Computed values

Within PBEsol, MnCo [P4/mmm, tetragonal] ((110) biaxial strain, ε∥ = -3%, ε⊥ = 0) is found to have a net magnetic moment of 0.32 μB per atom.
As measured, unstrained Cu2MnSn (Fm-3m) has a saturation moment per atom of 1.02 μB (printed as average moment per Mn atom). Cu2MnSn [Cmcm] (-2.25% biaxial strain in the (100) plane) was studied in LDA, where its net magnetic moment equals 0.91 μB per atom.
Within LAK, B2 cobalt aluminide [Pm-3m, cubic] (remark: doubtful) is found to have a net magnetic moment of 0.04 μB per atom.
Within PBE, corundum vanadium(III) oxide is found to have a net magnetic moment of 0.44 μB per atom.
Within PBE+U, Ca3NiIrO6 [R-3c, rhombohedral] is found to have a net magnetic moment of 0.09 μB per atom.
MgNi3O4 [R-3m] (at 3 GPa) was studied in PBE, where its net magnetic moment equals 0.00 μB per atom.
When Pd3Co (alloy, Fm-3m) is measured, the saturation moment per atom is 0.85 μB (magnetic induction). Pd3Co [C2/c] was studied in LDA, where its net magnetic moment equals 0.76 μB per atom.
Within r2SCAN+rVV10, Mn2CoPd [P4/mmm, tetragonal] is found to have a net magnetic moment of 2.30 μB per atom.
Sr3CdFe2O6 [C2/m, monoclinic] ((100) biaxial strain, ε∥ = +1.6%, ε⊥ = 0) was studied in PW91, where its net magnetic moment equals 0.59 μB per atom.
Within PBEsol, CrTaO4 (chromium tantalate) [Cmmm, orthorhombic] (-2% (001) biaxial strain) is found to have a net magnetic moment of 0.50 μB per atom.
Experimentally, unstrained GdRh3B (cubic perovskite, Pm-3m) has a saturation moment per atom of 1.384 μB (powder, in a saturating field, SQUID magnetometry). Within r2SCAN, GdRh3B [Pm-3m] (-1.2% uniaxial strain along [001]) is found to have a net magnetic moment of 1.28 μB per atom.
Within HSE06, Bi2FeAlO6 [R3] (+2.4% biaxial strain in the (11-20) plane) is found to have a net magnetic moment of 0.50 μB per atom.